With HSE06, we obtain for ordered Sn<sub>0.4</sub>Ge<sub>0.6</sub>Se (Immm) (+3% biaxial strain parallel to (001), zero out-of-plane strain) a calculated energy band gap of 0.00 eV. Measurements on Sn0.4Ge0.6Se (Pnma) find a band gap of 1.05 eV (nanostructure, diffuse reflectance).